Simulation summary

compound & space group & case & method & remark & result & observed \\
\hline
tetragonal YBiV2O8(1 0 0) & I-4m2, No. 119 & 7.2 Å thick & LDA+U & - & theoretical Eg^dir 3.613 eV & bulk Bi0.5Y0.5VO4 (alloy, I41/amd): band gap = 2.7 eV (diffuse reflectance onset) \\
trigonal MgCd2Zn3S6(10-10) & P31m, No. 157 & 11.7 Å thick & LAK & - & theoretical Eg^dir 3.033 eV & - \\
AgCdAlTe3 & Cm & - & HSE06 & - & theoretical Eg^dir 1.297 eV & - \\
monoclinic InGa5Te4S2 & Cm, No. 8 & atomically thin sheet, 3-layer-thick film & r²SCAN+D3(BJ) & - & theoretical Eg^dir 1.431 eV & - \\
monoclinic Ge4SeTe3(1 1 0) & P2/c, No. 13 & 10.4 Å thick & HSEsol & doubtful: the cells may differ in a second way, such as a distortion that only some of them made, so their differences needn't come from the stated change & theoretical Eg^dir 1.265 eV & - \\
CrS2 & R3m & sheet, 1 layer & HSE06+D3 & - & theoretical Eg^dir 1.503 eV; direction-averaged hole mass mh (harmonic mean) 0.673 m_e & - \\
tetragonal Cd5Se4Te & I-4, No. 82 & - & HSE03 & - & theoretical Eg^dir 1.269 eV & CdSe0.8Te0.2 (alloy, P63mc): band gap = 1.56 eV (film, optical absorption) \\
monoclinic In3Ga3Se4Te2 & Cm, No. 8 & atomically thin sheet, 2-layer-thick film & r²SCAN+D4 & - & theoretical Eg^dir 1.457 eV & - \\
monoclinic Sb2AsS2 & C2/m, No. 12 & atomically thin sheet, number of layers: 1 & rVV10 & - & theoretical Eg^dir 0.970 eV & - \\
monoclinic In2Ga2Se3Te & Pm, No. 6 & atomically thin sheet, number of layers: 1 & HSE06+D3 & - & theoretical Eg^dir 2.310 eV & - \\
trigonal HgZn3S4(11-20) & P3m1, No. 156 & 9.6 Å thick & PBEsol & - & theoretical Eg^dir 1.689 eV & - \\
CsAgBr2 & - & (100)-oriented film, ca. 10 Å thick, outermost silver exchanged for gold & HSE06 & - & theoretical Eg^dir 3.750 eV & - \\